Simulation summary

Calculations on ordered SnTe1.5S0.5 [Cm] with r²SCAN+D3(BJ) yield a lattice constant a of 26.78 Å, a lattice constant b of 3.989 Å, a lattice constant c of 6.955 Å, a density of 6.016 g/cm³, a mean distance to the nearest neighbour of 2.787 Å and a β of the conventional cell of 104.2 °.
Calculations on Cu5CoSn2 [Pmm2] (at 5 GPa) with DFT-PBE yield a lattice constant a of 4.275 Å, a lattice constant b of 5.323 Å, a lattice constant c of 4.803 Å, a density of 9.329 g/cm³, a mean distance to the nearest neighbour of 2.585 Å and a shortest distance from Cu to its first shell of neighbours of 2.558 Å.
With DFT-PBE, we obtain for CoNiGeSi [Pm] a lattice constant a of 5.284 Å, a lattice constant b of 3.273 Å, a lattice constant c of 5.883 Å, a density of 7.127 g/cm³, a mean distance to the nearest neighbour of 2.305 Å and a β of the conventional cell of 90.16 °.
With DFT-PBEsol, we obtain for Mn2FeNi3 [Pmmm] (-1% uniaxial deformation along [100]) a lattice constant a of 2.408 Å, a lattice constant b of 3.583 Å, a lattice constant c of 7.300 Å, a density of 9.015 g/cm³, a mean distance to the nearest neighbour of 2.403 Å and a shortest distance from Fe to its first shell of neighbours of 2.408 Å.
In experiments on unstrained Li3Al2 (R-3m), a = 4.482, c = 14.18 Å (powder X-ray diffraction). With DFT-r2SCAN, we obtain for Li3Al2 [R-3m] (+2.4% isotropic strain within the (11-20) plane) a lattice constant a of 4.516 Å, a lattice constant c of 14.46 Å, a density of 1.478 g/cm³, a mean distance to the nearest neighbour of 2.736 Å, a shortest distance from Al to its first shell of neighbours of 2.703 Å and a longest distance from Al to its first shell of neighbours of 3.297 Å.
With rev-vdW-DF2, we obtain for SnMgO2 [Imma] (+3% isotropic strain within the (001) plane) a lattice constant a of 5.686 Å, a lattice constant b of 5.742 Å, a lattice constant c of 8.483 Å, a density of 4.197 g/cm³, a mean distance to the nearest neighbour of 2.093 Å and a shortest distance from O to its first shell of neighbours of 2.037 Å.
Calculations on Ba3ZrTi2O9 [Amm2] (+1% isotropic strain within the (100) plane) with DFT-PBE yield a lattice constant a of 12.04 Å, a lattice constant b of 5.966 Å, a lattice constant c of 6.021 Å, a density of 5.705 g/cm³, a mean distance to the nearest neighbour of 2.114 Å and a shortest distance from Ba to its first shell of neighbours of 2.782 Å.
With PBE+D3(BJ), we obtain for HfPtS4 [P2/m] (-1.6% uniaxial deformation along [001]) a lattice constant a of 5.651 Å, a lattice constant b of 3.605 Å, a lattice constant c of 5.789 Å, a density of 7.075 g/cm³, a mean distance to the nearest neighbour of 2.444 Å and a shortest distance from Pt to its first shell of neighbours of 2.420 Å.
With DFT-PBE, we obtain for Ga2AlN3 [P3m1] (+1% isotropic strain within the (0001) plane) a lattice constant a of 3.221 Å, a lattice constant c of 15.45 Å, a density of 4.989 g/cm³, a mean distance to the nearest neighbour of 1.945 Å, a shortest distance from Ga to its first shell of neighbours of 1.965 Å and a longest distance from Ga to its first shell of neighbours of 1.988 Å.
Calculations on Zr2Br5Cl3 [P1] with PBE+D3(BJ) yield a lattice constant a of 6.370 Å, a lattice constant b of 6.505 Å, a lattice constant c of 7.761 Å, a density of 3.710 g/cm³, a mean distance to the nearest neighbour of 2.490 Å and a shortest distance from Cl to its first shell of neighbours of 2.331 Å.
Calculations on CuInAl4S8 [R3m] (-0.5% isotropic strain within the (11-20) plane) with DFT-PBE yield a lattice constant a of 7.154 Å, a lattice constant c of 17.69 Å, a density of 3.433 g/cm³, a mean distance to the nearest neighbour of 2.339 Å, a shortest distance from Al to its first shell of neighbours of 2.310 Å and a longest distance from Al to its first shell of neighbours of 2.562 Å.
Experimentally, LiCoO2 (R-3m) has a = 2.817, c = 14.059 Å (powder) and a density of 5.05 g/cm³ (layered rhombohedral). With DFT-PBE, we obtain for layered LiCoO2 [R-3m] a lattice constant a of 2.849 Å, a lattice constant c of 14.03 Å, a density of 4.943 g/cm³, a mean distance to the nearest neighbour of 1.978 Å and a shortest distance from Co to another atom of 1.934 Å.
Calculations on CuPt-ordered GaP0.5As0.5 [R3m] with DFT-PBEsol yield a lattice constant a of 3.923 Å, a lattice constant c of 19.23 Å, a density of 4.767 g/cm³ and a mean distance to the nearest neighbour of 2.380 Å.
With DFT-PBE, we obtain for NaLiC2 [Imm2] (+3% biaxial strain in the (010) plane) (remark: doubtful) a lattice constant a of 4.162 Å, a shortest distance from Li to its first shell of neighbours of 2.257 Å and a longest distance from Li to its first shell of neighbours of 2.257 Å.
Calculations on TiNb2CN2 [P-3m1] with DFT-PBE yield a lattice constant a of 3.104 Å, a lattice constant c of 7.612 Å, a density of 7.157 g/cm³ and a mean distance to the nearest neighbour of 2.171 Å.
With PBE+U, we obtain for BaCoCrF7 [C2/c] a lattice constant a of 9.509 Å, a lattice constant b of 9.569 Å, a lattice constant c of 7.552 Å and a β of the conventional cell of 123.5 °.
With DFT-PBEsol, we obtain for HfWO4 [P4/mmm] (+2% isotropic strain within the (110) plane) a lattice constant a of 3.546 Å, a lattice constant c of 4.954 Å, a density of 11.37 g/cm³, a mean distance to the nearest neighbour of 2.145 Å, a shortest distance from W to its first shell of neighbours of 2.136 Å and a longest distance from W to its first shell of neighbours of 2.136 Å.
With DFT-PBEsol, we obtain for Au2AlSn [P-6m2] a lattice constant a of 4.098 Å, a lattice constant c of 5.575 Å, a density of 11.05 g/cm³, a mean distance to the nearest neighbour of 2.708 Å, a shortest distance from Sn to its first shell of neighbours of 2.776 Å and a longest distance from Sn to its first shell of neighbours of 2.776 Å.
Calculations on Mo4SSeTe6 [P3m1] (-1.6% isotropic strain within the (0001) plane) with r²SCAN+rVV10 yield a lattice constant a of 3.411 Å, a lattice constant c of 27.89 Å, a density of 7.449 g/cm³, a mean distance to the nearest neighbour of 2.634 Å, a shortest distance from S to its first shell of neighbours of 2.446 Å and a longest distance from S to its first shell of neighbours of 2.446 Å.
Calculations on PdCoOS [R3m] (-1% isotropic strain within the (11-20) plane) with DFT-PBEsol yield a lattice constant a of 3.002 Å, a lattice constant c of 18.88 Å, a density of 7.141 g/cm³, a mean distance to the nearest neighbour of 2.003 Å, a shortest distance from O to its first shell of neighbours of 1.966 Å and a longest distance from O to its first shell of neighbours of 1.998 Å.
With DFT-PBEsol, we obtain for Zr2GeSiO8 [P3] (+0.75% uniaxial deformation along [11-20]) a lattice constant a of 5.862 Å, a lattice constant c of 9.655 Å, a density of 2.365 g/cm³, a mean distance to the nearest neighbour of 1.728 Å, a shortest distance from Ge to its first shell of neighbours of 1.741 Å and a longest distance from Ge to its first shell of neighbours of 1.742 Å.
With DFT-PBE, we obtain for Ga3NAs2 [P3m1] (+1% uniaxial deformation along [0001]) a lattice constant a of 3.799 Å, a lattice constant c of 9.475 Å, a density of 5.229 g/cm³, a mean distance to the nearest neighbour of 2.236 Å, a shortest distance from N to its first shell of neighbours of 1.968 Å and a longest distance from N to its first shell of neighbours of 1.968 Å.
With DFT-r2SCAN, we obtain for MgZn3O4 [Pm] (-0.75% biaxial strain in the (010) plane) a lattice constant a of 5.531 Å, a lattice constant b of 3.252 Å, a lattice constant c of 10.62 Å, a density of 5.026 g/cm³, a mean distance to the nearest neighbour of 1.963 Å and a shortest distance from Mg to its first shell of neighbours of 1.953 Å.
Calculations on YSc2In3N6 [Cm] (-1.2% biaxial strain in the (001) plane) with DFT-PBE yield a lattice constant a of 16.82 Å, a lattice constant b of 3.288 Å, a lattice constant c of 5.804 Å, a density of 6.636 g/cm³, a mean distance to the nearest neighbour of 2.282 Å and a shortest distance from In to its first shell of neighbours of 2.279 Å.
Calculations on ordered W0.75Mo0.25 [R-3m] with DFT-PBEsol yield a lattice constant a of 8.911 Å, a lattice constant c of 2.729 Å, a density of 17.19 g/cm³ and a mean distance to the nearest neighbour of 2.728 Å.
Calculations on Cd8S3Te5 [P3m1] (+2% uniaxial strain along [0001]) with DFT-PBEsol yield a lattice constant a of 4.387 Å, a lattice constant c of 29.50 Å, a density of 5.516 g/cm³, a mean distance to the nearest neighbour of 2.658 Å, a shortest distance from Te to its first shell of neighbours of 2.774 Å and a longest distance from Te to its first shell of neighbours of 2.845 Å.
In experiments on unstrained PbSb2Te4 (R-3m), a = 4.35, c = 41.712 Å (X-ray diffraction). With r²SCAN+rVV10, we obtain for PbSb2Te4 [R-3m] (+3% isotropic strain within the (0001) plane) a lattice constant a of 4.499 Å, a lattice constant c of 40.91 Å, a density of 6.678 g/cm³, a mean distance to the nearest neighbour of 3.122 Å, a shortest distance from Sb to its first shell of neighbours of 3.045 Å and a longest distance from Sb to its first shell of neighbours of 3.218 Å.
With PBE+U, we obtain for Co2VO5 [Cmc21] a lattice constant a of 3.588 Å, a lattice constant b of 10.19 Å and a lattice constant c of 10.11 Å.
With DFT-PBEsol, we obtain for ScPb2TaO6 [Pmm2] (+0.5% biaxial strain in the (001) plane) a lattice constant a of 4.032 Å, a lattice constant b of 8.156 Å, a lattice constant c of 4.143 Å, a density of 8.971 g/cm³, a mean distance to the nearest neighbour of 2.053 Å and a shortest distance from Sc to its first shell of neighbours of 1.987 Å.
Calculations on HfWCSi [R3m] with DFT-PBEsol yield a lattice constant a of 3.191 Å, a lattice constant c of 19.03 Å, a density of 11.94 g/cm³ and a mean distance to the nearest neighbour of 2.278 Å.
In the lab, PtS2 (P-3m1) shows a = 3.544, c = 5.029 Å (CdI2 type) and a density of 7.85 g/cm³ (hexagonal, 298 K). With r²SCAN+D3(BJ), we obtain for 1T-PtS2 a lattice constant a of 3.552 Å, a lattice constant c of 5.079 Å, a density of 7.756 g/cm³ and a mean distance to the nearest neighbour of 2.387 Å.
Calculations on TbCuIn [P-62m] (-1.5% isotropic strain within the (0001) plane) with DFT-PBEsol yield a lattice constant a of 7.243 Å, a lattice constant c of 4.004 Å, a density of 9.237 g/cm³, a mean distance to the nearest neighbour of 2.803 Å, a shortest distance from In to its first shell of neighbours of 2.708 Å and a longest distance from In to its first shell of neighbours of 3.295 Å.